First-principles data

[LDA] niobium vanadium selenide (NbVSe₅) (space group No. 5) (remark: doubtful: it includes the strain energy of another functional's geometry): formation energy from the elements = -0.5 eV/atom
[HSE06] Ga₂CdS₃Se (space group No. 1): computed band gap = 3.0 eV
[r²SCAN] SnCd₅S₅Te (space group No. 156) (remark: doubtful: the gap is so narrow that the bands may be inverted): average electron effective mass = 0.12 m0
[HSE06] SrCuPtGa2 (space group I-4m2) (remark: without LO-TO splitting): maximum zone-center phonon frequency (no LO-TO splitting) = 206 cm^-1
[r2SCAN+D3(BJ)] Ga₂InNAs₂ (space group No. 44): average DOS within approximately ±0.2 eV of the Fermi level = 0.047 states/eV per atom
[rVV10] cinnabar-type HgSe, +3% biaxial strain in the (11-20) plane: mean atomic volume = 29 Å³/atom [experimental value: unstrained HgSe (F-43m): volume = 28.15 Å³/atom (diffraction)]
[HSE06] ferroelectric LiNbO3 (space group R3c): computed band gap = 5.0 eV [experimental value: optical gap = 3.68 eV (direct, stoichiometric composition)]
[HISS+SOC] strontium copper zirconium selenide (Sr₂Cu₂ZrSe₅) (space group No. 12): computed band gap = 0.8 eV
[PBEsol] strontium aluminum oxide (SrAl₂O₄) (space group No. 11): formation energy from the elements = -3.1 eV/atom [experimental value: SrAl2O4 (P21): formation enthalpy = -2340.5 kJ/mol (298 K)]
[r2SCAN+D4] Cu₂TeCl₆ (space group No. 148): mean atomic volume = 24 Å³/atom
[rVV10] TiBrCl2 (space group P1): formation energy from the elements = -1.7 eV/atom
[r2SCAN+rVV10] lanthanum platinum copper carbide (La₂PtCuC) (space group No. 123): computed band gap = 0.0 eV
[vdW-DF2] magnesium zirconium carbide (MgZr₂C) (space group No. 160), on the lattice of MgTi2C: average DOS within approximately ±0.2 eV of the Fermi level = 0.740 states/eV per atom, Fermi-surface average of vF = 2.800 10⁵ m/s
[HSE06+D3(BJ)] Al4Te3S (space group Cm): computed band gap = 1.4 eV
[optB88-vdW] magnesium phosphide (MgP₃) (space group No. 166): average DOS within approximately ±0.2 eV of the Fermi level = 0.314 states/eV per atom
[HSE06] hafnium titanium tin carbide (HfTiSn₂C₄) (space group No. 156): bulk modulus B0 = 153 GPa